Calculated properties

According to HSE06, Cs5Sc3Sb2Te10 in C2/m, #12 has a calculated band gap of 1.68 eV.

At the r²SCAN level, KNiSnO4 in C2/m, #12 shows a lead of parallel spins over the best other order of -1 meV per magnetic atom.

According to HSE06, KSiBO4 in Cm, #8 has a calculated least direct gap of 6.97 eV, a density of 2.84 g/cm³ and an energy above competing phases of 14 meV/atom.

According to r2SCAN+U, Mg4Ni3O5(OH)2F2 in P3m1, #156 has a volume of 9.7 Å³/atom.

According to HSE06, orthorhombic LaYO3 in Pnma has a calculated least direct gap of 6.33 eV.

According to r²SCAN, LuTiSi in P4/nmm has a density of 7.11 g/cm³, an energy above competing phases of -31 meV/atom and a states at Fermi level of 0.43 per eV per atom.

At the HSE06 level, rubidium permanganate in I41/a, #88 shows a calculated least direct gap of 3.24 eV.

According to r2SCAN+U, Li2Ni3F8 in P63mc, #186 (remark: the magnetic order is undecided) has a magnetic moment of 0.00 μB/atom.

According to r²SCAN, Th2O2NH in P-4m2 has a shear modulus of 90 GPa and a Young's modulus of 230 GPa.

At the r²SCAN level, ZrNi4Si2 in P42/mnm, #136 shows a density of 7.27 g/cm³, an energy above competing phases of 45 meV/atom, a cohesive energy of 5.47 eV/atom and a states at Fermi level of 0.70 per eV per atom.

At the r2SCAN+U level, manganese dichloride in P42/mnm, #136 shows a calculated band gap of 4.00 eV.

At the r²SCAN level, NiMnO2(OH)2 in P21/c, #14 shows a magnetic moment of 0.12 μB/atom.

As measured, K2ThF6 (P-62m) has a density of 4910 kg/m³, or 4.91 g/cm³ (hexagonal). At the r²SCAN level, K2ThF6 in P-62m shows a density of 4.95 g/cm³, an energy above competing phases of -28 meV/atom and a cohesive energy of 5.33 eV/atom.

According to r2SCAN+rVV10, ordered Ba0.5Sr0.5Cl2 in P-6, #174 has a density of 3.79 g/cm³, an energy above competing phases of 4 meV/atom and a cohesive energy of 4.55 eV/atom.

At the r²SCAN level, Au2GaBS4 in I222, #23 shows a volume of 20.5 Å³/atom.

According to r2SCAN+rVV10, CsCd4Sb3 in P4/mmm, #123 has a formation energy of -0.28 eV/atom.

At the HSE06 level, InSnPN4 in I-4 shows a calculated band gap of 2.63 eV.

According to PBE, carborundum in Cmc21, #36 has a magnetic moment of 0.00 μB/atom.

In the lab, KPF6 (phase not stated) shows a density of 2.55 g/cm³ (298 K). According to HSE06, potassium hexafluorophosphate in R-3, #148 has a calculated least direct gap of 9.77 eV, a density of 2.29 g/cm³ and an energy above competing phases of -182 meV/atom.

At the PBE level, KPdF3 in Pnma, #62 shows a formation energy of -1.86 eV/atom.

According to r2SCAN+U, Cu2Mn3F10 in P-1, #2 has a largest atomic moment of 4.19 μB, a magnetisation of 0.81 T and a lead of parallel spins over the best other order of -50 meV per magnetic atom.

At the HSE06 level, CaMgBeN2 in P4/nmm, #129 shows a calculated band gap of 2.05 eV.

In the lab, Cs3TlF6 (I4/mmm) shows a volume of 22.22 Å³/atom (diffraction). According to r²SCAN, Cs3TlF6 in R-3, #148 has a volume of 23.6 Å³/atom.

According to r²SCAN, Na3GdO3 in Pm-3m has a formation energy of -2.25 eV/atom.

According to PBE, TbMn2Ge2 in I4/mmm, #139 has a formation energy of -0.47 eV/atom.

At the HSE06 level, K2SrMgBi2 in Pmc21, #26 shows a calculated least direct gap of 0.59 eV.

According to HSE06, Cs2TeF6 in Fm-3m, #225 has a magnetic moment of 0.00 μB/atom.

At the HSE06 level, Sr3Mn2Sb2Te2 in R-3m shows a calculated least direct gap of 2.06 eV.

According to HSE06, cubic perovskite rubidium tin triiodide has a calculated least direct gap of 0.46 eV.

According to r2SCAN+U, MnSbO4 in P21/c has a largest atomic moment of 3.38 μB, a magnetisation of 0.00 T and a lead of parallel spins over the best other order of -2.3 meV per magnetic atom.

According to r²SCAN, KLi2LuO3 in P3m1, #156 has a density of 5.09 g/cm³, an energy above competing phases of 133 meV/atom and a cohesive energy of 4.85 eV/atom.

At the r²SCAN level, GdPt in Cmcm shows a shear modulus of 31 GPa and a Young's modulus of 85 GPa.